Computed values

Q: What does DFT (PBEsol) give for Mg5S3Se3Zn (R3, #146)?
A: The formation energy from the elements is -1.20 eV/atom.

Q: What does r2SCAN meta-GGA give for Ga2IrSc (Cmcm, #63) (at 3 GPa)?
A: The mean density of states in a window of roughly ±0.2 eV centred on EF is 0.540 states/eV per atom.

Task: estimate the MS-B86bl result for CaGe2PdRh (I-4m2, #119).
Answer: formation energy from the elements -0.77 eV/atom

Task: estimate the DFT (PBEsol) result for defect chalcopyrite Ga2MnSe4.
Answer: a-axis length 5.588 Å, lattice constant c 10.81 Å, density 5.022 g/cm3 and ⟨dNN⟩ 2.433 Å
Measurements on Ga2MnSe4 (I-4) find a = 5.677, c = 10.761 Å (defect chalcopyrite).